DFT results

compound; symmetry; case; method; computed electronic band gap [eV]; experiment
iron niobium selenide (FeNbSe₄); P6̄m2; [112̄0] axis strained uniaxially by +1.5%; DFT-LDA; 0.00; -
SrYCoO4; I4mm; -; DFT (r2SCAN); 0.76; -
barium lanthanum tantalum oxide (Ba₂LaTaO₆); C2/m; biaxial ε∥ = +2%, (001) plane; DFT (PBEsol); 3.55; -
potassium silver selenide (K₅AgSe₃); P6̄2m; biaxial ε∥ = +0.75%, (0001) plane; HSE06@PBE; 1.89; -
SbFeO₂F₂; C2/c; -; DFT-LDA; 0.40; -
LiZn₇ intermetallic; P6̄m2; -; DFT (PBE); 0.00; -
ordered PbHf₀.₅Ti₀.₅O₃; P4/mmm; -; DFT (r2SCAN); 1.99; -
CsPbBr₂Cl; P4/mmm; biaxial ε∥ = +1%, (110) plane; hybrid DFT (HSE06); 1.95; unstrained CsPbBr2Cl (alloy, Pnma): band gap 2.59 eV